crystal  space group  system  method  remark  result  measured
Mg3Ni2Ga  Fd-3m  -  r2SCAN meta-GGA  -  average DOS within approximately ±0.4 eV of the Fermi level 0.442 states/eV per atom  -
Ta2NiS6  -  neutral sulfur vacancy defect (next to 1 Ni and 2 Ta) in a sheet, cell size N_atoms = 27  DFT (PBEsol)  -  E_vac − EF 5.58 eV  -
Ga7Zr3  C2/m  -  r2SCAN meta-GGA  -  formation energy from the elements -0.56 eV per atom  -
ordered VW0.5Mo0.5S4  P-6m2  neutral tungsten self-interstitial, 36-atom supercell, referenced to the pure elements  r2SCAN+D3(BJ)  -  formation enthalpy 1.45 eV  -
Ti2Sr2AsSbOF2  I4mm  (100) facet, 8.1 Å thick film  HISS+SOC  -  calculated lowest direct bandgap 0.199 eV  -
Sn4NiCo  R-3m  (11-20) facet, 4.3 Å thick film  r2SCAN meta-GGA  -  E_vac − EF 4.41 eV  -
Fr2NiCl6  Fm-3m  -  DFT (PBEsol)  -  calculated widest band gap in the vicinity of the Fermi level 0.821 eV; calculated energy of the lowest unoccupied state relative to the highest occupied state 0.821 eV  -
ordered Hf0.5Ti0.5WO4  Imm2  neutral hafnium antisite on the tungsten site (site 1 of 2), 36-atom supercell, referenced to the pure elements  r2SCAN meta-GGA  doubtful  formation enthalpy -5.46 eV  -
CuZn2GaSe4  R3m  -  vdW-DF2  -  average DOS within approximately ±0.4 eV of the Fermi level 0.221 states/eV per atom  -
AlAu4Sc2Mg  R-3m  -  BEEF-vdW  -  average DOS within approximately ±0.4 eV of the Fermi level 0.474 states/eV per atom  -
Ga2Se5  C2/m  2D sheet, layer number N = 1  rev-vdW-DF2  -  IP 5.55 eV  -
CaPd2Au4  I4/mmm  Cd substituting for Pd, 1 in 8  OFR2  -  average DOS within approximately ±0.4 eV of the Fermi level 0.320 states/eV per atom  -
CuInS2  Pna21  (010) surface, 7.7 Å film  DFT-LDA  -  calculated bandgap 1.02 eV  bulk CuInS2 (I-42d): band gap 1.5 eV (optical absorption and thermoreflectance)
Sb2Se2Te  R-3m  tantalum replacing antimony, 1 in every 14 substituted  DD-RSH-CAM  -  calculated widest band gap in the vicinity of the Fermi level 0.728 eV  -
ordered K0.5Na0.5PbBr3  R3  neutral sodium antisite on the lead site (site 1 of 2), cell size N_atoms = 30  r2SCAN meta-GGA  -  average displacement of first-nearest-neighbor atoms away from the defect site -0.016 Å; largest displacement of a host atom 0.185 Å  -
CaO2 (calcium peroxide)  Immm  (001) facet, 6.8 Å thick film  HSEsol  -  calculated bandgap 3.67 eV  -